When CsHgTlCl<sub>6</sub> (space group No. 149) is calculated with r2SCAN+rVV10, the calculated largest spacing between adjacent energy levels near the Fermi level is 2.552 eV and the calculated HOMO-LUMO energy gap ΔE<sub>HL</sub> is 2.552 eV.
We ran HSE on Rb<sub>2</sub>ThAg<sub>2</sub>Se<sub>4</sub> (space group No. 12) and found that its calculated largest spacing between adjacent energy levels near the Fermi level is 1.969 eV and its calculated HOMO-LUMO energy gap ΔE<sub>HL</sub> is 1.969 eV.
When AlB<sub>5</sub>P<sub>5</sub>As (space group No. 6) is calculated with HLE17, the calculated largest spacing between adjacent energy levels near the Fermi level is 0.821 eV and the calculated HOMO-LUMO energy gap ΔE<sub>HL</sub> is 0.821 eV.
When Ta substituting for Sc in delafossite ScCuO<sub>2</sub> (space group No. 166) (1 in 7) is calculated with DD-PBE0 (remark: doubtful: the moment doesn't fit the electron count, so bands are partly filled on this k-mesh), the calculated largest spacing between adjacent energy levels near the Fermi level is 2.186 eV, the calculated HOMO-LUMO energy gap ΔE<sub>HL</sub> is 0.000 eV, the total spin magnetic moment of the cell is 1.249 μB and the maximum atom-resolved spin moment is 0.793 μB. When undoped ScCuO2 (3-layer polytype, R-3m) is measured, the optical gap is 3.88 eV (powder, UV-vis absorption spectra).
We ran N12 on a neutral Ag interstitial in 4H-silicon carbide (space group No. 186) (72-atom cell) and found that its calculated largest spacing between adjacent energy levels near the Fermi level is 2.139 eV and its calculated HOMO-LUMO energy gap ΔE<sub>HL</sub> is 0.000 eV. Experimentally, undoped SiC (4H, P63mc) has a band gap of 3.3 eV (indirect).
We ran HSE on Hg substituting for Ga (site 2 of 2) in CaGa<sub>4</sub>O<sub>7</sub> (space group No. 15) (1 in 8) and found that its calculated largest spacing between adjacent energy levels near the Fermi level is 2.411 eV, its calculated HOMO-LUMO energy gap ΔE<sub>HL</sub> is 1.519 eV, its total spin magnetic moment of the cell is 1 μB and its maximum atom-resolved spin moment is 0.561 μB.
When Ga substituting for Mg in MgZrO<sub>3</sub> (magnesium zirconate) (space group No. 148) (1 in 8) is calculated with HSE, the calculated largest spacing between adjacent energy levels near the Fermi level is 5.625 eV and the calculated HOMO-LUMO energy gap ΔE<sub>HL</sub> is 0.000 eV.
We ran DD-r2SCANH on Bi substituting for As (site 3 of 3) in InGa<sub>7</sub>P<sub>2</sub>As<sub>6</sub> (space group No. 35) (1 in 12) and found that its calculated largest spacing between adjacent energy levels near the Fermi level is 1.120 eV and its calculated HOMO-LUMO energy gap ΔE<sub>HL</sub> is 1.120 eV.
We ran HSE on In<sub>4</sub>PAs<sub>2</sub>Sb (space group No. 111) and found that its calculated largest spacing between adjacent energy levels near the Fermi level is 0.280 eV and its calculated HOMO-LUMO energy gap ΔE<sub>HL</sub> is 0.280 eV.
When Li substituting for In in InGaZnO<sub>4</sub> (IGZO) (space group No. 160) (1 in 4) is calculated with HISS (remark: doubtful), the calculated largest spacing between adjacent energy levels near the Fermi level is 2.292 eV. Experimentally, undoped InGaZnO4 (R-3m) has a band gap of 3.5 eV (single crystal).
We ran HSE06+D3(BJ) on a neutral Y monovacancy (site 1 of 2) in Y<sub>2</sub>H<sub>2</sub>ClI<sub>3</sub> (space group No. 156) (32-atom cell) and found that its calculated largest spacing between adjacent energy levels near the Fermi level is 3.301 eV, its calculated HOMO-LUMO energy gap ΔE<sub>HL</sub> is 0.000 eV and its maximum atom-resolved spin moment is 0.124 μB.
When Sb substituting for Bi (6-fold site) in pilsenite (Bi<sub>4</sub>Te<sub>3</sub>) (space group No. 166) (6.25% Sb) is calculated with PBE0 (remark: doubtful), the calculated largest spacing between adjacent energy levels near the Fermi level is 0.640 eV and the calculated HOMO-LUMO energy gap ΔE<sub>HL</sub> is 0.640 eV.
We ran DD-r2SCANH on Pb substituting for Na in Na2HgSe2 (space group I4/mmm) (1 in 10) and found that its calculated largest spacing between adjacent energy levels near the Fermi level is 1.078 eV, its calculated HOMO-LUMO energy gap ΔE<sub>HL</sub> is 1.053 eV, its total spin magnetic moment of the cell is 1 μB and its maximum atom-resolved spin moment is 0.193 μB.
When Mg substituting for Be (next to 4 Te) in Be<sub>2</sub>Hg<sub>2</sub>STe<sub>3</sub> (space group No. 25) (1 in 8) is calculated with GGA-PBEsol, the calculated largest spacing between adjacent energy levels near the Fermi level is 0.262 eV and the calculated HOMO-LUMO energy gap ΔE<sub>HL</sub> is 0.262 eV.
We ran DD-r2SCANH on CdZn3S3Se (space group P3m1) and found that its calculated largest spacing between adjacent energy levels near the Fermi level is 2.309 eV and its calculated HOMO-LUMO energy gap ΔE<sub>HL</sub> is 2.309 eV.
We ran HSE on Pb substituting for Sn in SnGe<sub>2</sub>Si<sub>9</sub> (space group No. 8) (1 in 4) and found that its calculated largest spacing between adjacent energy levels near the Fermi level is 0.802 eV and its calculated HOMO-LUMO energy gap ΔE<sub>HL</sub> is 0.802 eV.
We ran HSE on a neutral O interstitial in K<sub>2</sub>Ag<sub>2</sub>TiS<sub>4</sub> (space group No. 21) (36-atom cell) and found that its calculated largest spacing between adjacent energy levels near the Fermi level is 2.486 eV and its calculated HOMO-LUMO energy gap ΔE<sub>HL</sub> is 2.486 eV.
When Br substituting for Se (site 4 of 6) in BiSb3Se6 (space group P21/m) (1 in 24) is calculated with HSE, the calculated largest spacing between adjacent energy levels near the Fermi level is 0.801 eV and the calculated HOMO-LUMO energy gap ΔE<sub>HL</sub> is 0.000 eV.
We ran HSE on Te substituting for As in Al6P5As (space group C222) (1 in 6) and found that its calculated largest spacing between adjacent energy levels near the Fermi level is 2.035 eV and its calculated HOMO-LUMO energy gap ΔE<sub>HL</sub> is 0.000 eV.
When Te substituting for S (site 4 of 6) in ZrSn<sub>4</sub>S<sub>6</sub>Se<sub>4</sub> (space group No. 156) (1 in 18) is calculated with HSE06+D3(BJ), the calculated largest spacing between adjacent energy levels near the Fermi level is 1.209 eV and the calculated HOMO-LUMO energy gap ΔE<sub>HL</sub> is 1.209 eV.
We ran HLE17 on ZnInPS (space group No. 160) and found that its calculated largest spacing between adjacent energy levels near the Fermi level is 1.513 eV and its calculated HOMO-LUMO energy gap ΔE<sub>HL</sub> is 1.513 eV.
When a neutral In vacancy (site 1 of 2) in In3Ga2N5 (space group Imm2) (30-atom cell) is calculated with HISS, the calculated largest spacing between adjacent energy levels near the Fermi level is 2.054 eV, the calculated HOMO-LUMO energy gap ΔE<sub>HL</sub> is 2.054 eV, the total spin magnetic moment of the cell is 3 μB and the maximum atom-resolved spin moment is 0.757 μB.
We ran r2SCAN+rVV10 on Fe substituting for Pt in CsHPtF<sub>6</sub> (space group No. 5) (1 in 4) and found that its calculated largest spacing between adjacent energy levels near the Fermi level is 1.201 eV and its calculated HOMO-LUMO energy gap ΔE<sub>HL</sub> is 0.349 eV.
We ran HSE06+D3(BJ) on SbSeCl (space group No. 11) and found that its calculated largest spacing between adjacent energy levels near the Fermi level is 1.397 eV and its calculated HOMO-LUMO energy gap ΔE<sub>HL</sub> is 1.397 eV.